Simulation summary

DFT (PBEsol) predicts that monoclinic HfTaMoSi₆ (P2) ((100) in-plane biaxial strain of +3.6%, no out-of-plane cell relaxation) has a mean distance to the nearest neighbour of 2.631 Å, a shortest distance from Hf to its first shell of neighbours of 2.715 Å and a longest distance from Hf to its first shell of neighbours of 2.905 Å.
PET-OMat-S (machine-learned potential) predicts that cubic CsPbBr3 (Pm-3m) (+0.75% shear strain between [001] and [110]) has an energy relative to the unstrained cell of 0.033 meV/atom and a shear stress of 0.032 GPa.
DFT-LDA gives trigonal K₄Ga₄SSe₇ (P3m1) (remark: doubtful: it includes the strain energy of another functional's geometry) a formation energy of -0.18 eV/atom.
WC gives tetragonal Pd₃Ni₄Ge₄Si (I4mm) a volume of 13.7 Å³/atom.
DFT (PBE) gives CaF2 (Pnma) a lowest optical phonon at the zone centre (negative if imaginary) of 80.67 cm⁻¹.
DFT-LDA predicts that monoclinic GeSi₂N₄ (Cc) (remark: doubtful: it includes the strain energy of another functional's geometry) has a formation energy of -0.97 eV/atom.
DFT (PBEsol) gives tetragonal Pb₂HfZrO₆ (P4/mmm) (remark: doubtful) an electron effective mass of 0.26 m_e.
PET-OMAD-S+D3(BJ) (machine-learned potential) predicts that GaPO4 (I-4) has an energy relative to the P3121 structure of 14.06 meV/atom.
LAK predicts that trigonal Te (remark: doubtful: it relaxed to a cell whose proportions differ from the given one's by over 8%) has a volume of 42.1 Å³/atom. In the lab, it shows a volume of 34.00 Å³/atom (diffraction).
MACE-MPA-0 (machine-learned potential) predicts that Ti2WNiSi4 (Pm) (-1% biaxial strain in the (100) plane) has an energy relative to the unstrained cell of 1.875 meV/atom and a mean in-plane stress, positive in tension of -2.171 GPa.
AM05 predicts that monoclinic Nb₂TiVSe₈ (C2/m) (+1.5% equibiaxial strain in (001)) has a density of states within about 0.4 eV of the Fermi level of 0.616 states/eV per atom, a spin polarisation near the Fermi level of 26.61 % and a largest spin moment on one atom of 1.278 μB.
r²SCAN+rVV10 predicts that cubic PdTe₂ (Pa-3) (remark: without LO-TO splitting) has a highest zone-center phonon of 158 cm-1.
DFT-LDA predicts that trigonal HgZnS₂ (P3m1) (-2.4% equibiaxial strain in (0001)) has a volume of 21.1 Å³/atom.
DFT (PBE) gives orthorhombic Ni₃AgAl₄ (Cmmm) (-0.75% equibiaxial strain in (001)) a density of states within about 0.2 eV of the Fermi level of 0.329 states/eV per atom.
DFT (PBEsol) predicts that monoclinic NaAuH₂O₂ (Pm) (constrained to the NaAgH₂O₂ lattice) has a density of states within about 0.2 eV of the Fermi level of 0.121 states/eV per atom.
DFT (PBEsol) predicts that trigonal Hf₃VC₂N₂ (P3m1) (constrained to the Nb₃VC₂N₂ lattice) has a mean distance to the nearest neighbour of 2.170 Å and a mean distance from the Hf site to its 6 nearest neighbours of 2.231 Å.
PET-MAD-S 1.6 (machine-learned potential) predicts that YScAlN3 (P3m1) has a volume of 11.4 Å³/atom.
DFT (PBE) predicts that monoclinic Ag₃In₄Sb (Pm) has a calculated band gap of 0.00 eV.
DFT (PBEsol) predicts that rock-salt AlN has a transverse speed of sound in a polycrystal of 7.612 km/s and an elastic Debye temperature of 1227 K. When AlN (P63mc) is measured, the transverse speed of sound is 6.4 km/s (from the single-crystal elastic constants) and the Debye temperature is 966 K (single crystal, from elastic constants, average of measured single-crystal elastic constants).
rev-vdW-DF2 predicts that FeI2 (P-3m1) (-4.5% biaxial strain in the (0001) plane) has a largest spin moment on one atom of 3.286 μB, an energy relative to the unstrained cell of 27.99 meV/atom and a mean in-plane stress, positive in tension of -3.567 GPa. When unstrained FeI2 (P-3m1) is measured, the ordered moment is 3.7 μB (for Fe).
vdW-DF-C09 gives 21R-SiC (-1.6% equibiaxial strain in (0001)) an electron effective mass of 0.51 m_e. As measured, unstrained SiC (alpha, wurtzite, P63mc) has an electron mass of 0.6 m_e (300 K).
DFT (PBEsol) gives tetragonal Li₄SrSe₂Br₂ (P4/mmm) a formation energy of -1.49 eV/atom.
DFT (PBE) predicts that an atomically thin sheet of Al₂TeSe (remark: doubtful) has an electron affinity of 3.65 eV.
r2SCAN meta-GGA predicts that orthorhombic GaAl₃Sb₄ (Amm2) has a shear modulus (Hill average) of 33.01 GPa, a Young's modulus (Hill average) of 82.61 GPa, a Poisson's ratio (Hill average) of 0.251, a Vickers hardness (empirical estimate) of 4.984 GPa and a longitudinal speed of sound in a polycrystal of 4.698 km/s.
optB88-vdW gives cubic Cs₂AgAlCl₆ (Fm-3m) a lowest optical phonon at the zone centre (negative if imaginary) of 58.46 cm⁻¹.
MACE-MPA-0 (machine-learned potential) gives tetragonal HfZrGe₂O₈ (I-4) (-3% equibiaxial strain in (001)) an energy relative to the unstrained cell of 26.35 meV/atom and a mean in-plane stress, positive in tension of -13.30 GPa.
DFT (PBE) predicts that tetragonal YAlN₂ (P4/mmm) has a volume of 12.2 Å³/atom.
WC gives tetragonal LaNiSi (I4₁md) (-3% equibiaxial strain in (001)) a density of states within about 0.2 eV of the Fermi level of 0.787 states/eV per atom, an energy relative to the unstrained cell of 18.56 meV/atom and a mean in-plane stress, positive in tension of -4.847 GPa.
SevenNet-0 (machine-learned potential) gives ThOs2Ge2 (I4/mmm) a bulk modulus of 146 GPa.
PET-OMat-S (machine-learned potential) gives zinc-blende ZnO (-4.5% equibiaxial strain in (110)) a volume of 11.8 Å³/atom. Experimentally, unstrained ZnO (P63mc) has a volume of 11.80 Å³/atom (diffraction).
r2SCAN meta-GGA predicts that orthorhombic HfSi (Cmmm) (remark: without LO-TO splitting) has a highest zone-center phonon of 319 cm-1.
DFT (PBE) predicts that cubic TlO₄Cl (F-43m) (-1.5% equibiaxial strain in (001)) has a calculated band gap of 4.59 eV.